{"formula": "thenardite (anhydrous sodium sulfate)", "case": "-1.5% biaxial strain in the (001) plane", "xc": "r2SCAN", "V/N [A^3/atom]": 12.0, "expt.": "unstrained Na2SO4 (Fddd): volume 12.67 Å³/atom (diffraction)"}
{"formula": "CdHgSeTe", "sg": "P3m1", "case": "-1.5% uniaxial strain along [0001]", "xc": "Stillinger-Weber (force field)", "remark": "without LO-TO splitting", "highest-frequency Γ mode without LO–TO splitting [cm^-1]": 241}
{"formula": "PbGe3Te4", "sg": "Cmmm, orthorhombic", "xc": "PBE", "E_form [eV atom⁻¹]": -0.13}
{"formula": "GeSiCSn", "sg": "Pmm2, orthorhombic", "case": "at 4 GPa", "xc": "r2SCAN", "V/N [A^3/atom]": 17.3}
{"formula": "Ge2SiN4", "sg": "Cc", "xc": "r2SCAN", "electron band mass [m_e]": 0.30}
{"formula": "MoVS4", "sg": "P-6m2, hexagonal", "case": "-3.6% biaxial strain in the (0001) plane, other dimensions held", "xc": "PBE+D3(BJ)", "mean NN distance [Å]": 2.342, "shortest S–neighbor distance in the first coordination shell [Å]": 2.310, "maximum distance from S to its first-shell neighbors [Å]": 2.374}
{"formula": "Pt5ZnSi", "sg": "P4/mmm, tetragonal", "xc": "MACE-MPA-0 (machine-learned potential)", "Hill-averaged shear modulus GH [GPa]": 65.65, "E_Hill [GPa]": 177.0, "elastic tensor component C11 [GPa]": 262.7, "elastic tensor component C12 [GPa]": 174.6, "elastic tensor component C13 [GPa]": 149.5, "elastic tensor component C33 [GPa]": 274.8}
{"formula": "dyscrasite (Ag3Sb)", "sg": "Pmm2, orthorhombic", "case": "+2% biaxial strain in the (100) plane, other dimensions held", "xc": "r2SCAN", "remark": "doubtful", "average electron speed at the Fermi level [10⁵ m/s]": 8.138, "strain energy [meV per atom]": 8.056}
{"formula": "GeZnO2", "sg": "Pmma, orthorhombic", "xc": "LDA", "remark": "doubtful: it includes the strain energy of another functional's geometry", "E_form [eV atom⁻¹]": -1.14}
{"formula": "TaNbTiN3", "sg": "P-62m", "xc": "PBEsol", "D_calc [g/cm^3]": 9.270, "mean NN distance [Å]": 2.063, "a-axis length [Å]": 5.145, "unit-cell edge length c [Å]": 5.684}
{"formula": "W2Mo2Se7Te", "sg": "Pm, monoclinic", "case": "+1.5% biaxial strain in the (100) plane", "xc": "rev-vdW-DF2", "harmonic mean of the directional hole effective masses [m_e]": 0.892, "strain energy [meV per atom]": 5.689, "average in-plane normal stress (+ tensile, − compressive) [GPa]": 2.886}
{"formula": "hcp tin", "sg": "P6_3/mmc, hexagonal", "xc": "PBEsol", "density of states N(E) averaged over approximately EF ± 0.2 eV [states/eV per atom]": 0.499, "average electron speed at the Fermi level [10⁵ m/s]": 12.88, "ΔE vs. the cubic diamond phase [meV per atom]": 3.82}
{"formula": "PbCaH4", "sg": "Pmn2_1, orthorhombic", "xc": "PET-OMat-S (machine-learned potential)", "Hill-averaged shear modulus GH [GPa]": 19.91, "E_Hill [GPa]": 50.53, "Poisson's ratio from the Hill-averaged bulk and shear moduli": 0.269, "isotropic aggregate VP [km s⁻¹]": 3.446, "transverse wave speed cT in a polycrystalline solid [km s⁻¹]": 1.938, "Debye temperature from elastic wave velocities [K]": 272.2}
{"formula": "Sc3TaO7", "sg": "C222_1, orthorhombic", "case": "+0.8% biaxial strain in the (010) plane", "xc": "PBEsol", "maximum distance from Sc to its first-shell neighbors [Å]": 2.383, "strain perpendicular to the (010) plane [%]": -0.436}
{"formula": "WTiS3Se", "sg": "P3m1", "xc": "PBE+D3(BJ)", "remark": "doubtful", "density of states N(E) averaged over approximately EF ± 0.2 eV [states/eV per atom]": 0.188}
{"formula": "MgZnSeTe", "sg": "Pmm2, orthorhombic", "case": "+0.5% biaxial strain in the (001) plane", "xc": "PET-OMat-S (machine-learned potential)", "remark": "without LO-TO splitting", "highest-frequency Γ mode without LO–TO splitting [cm^-1]": 269}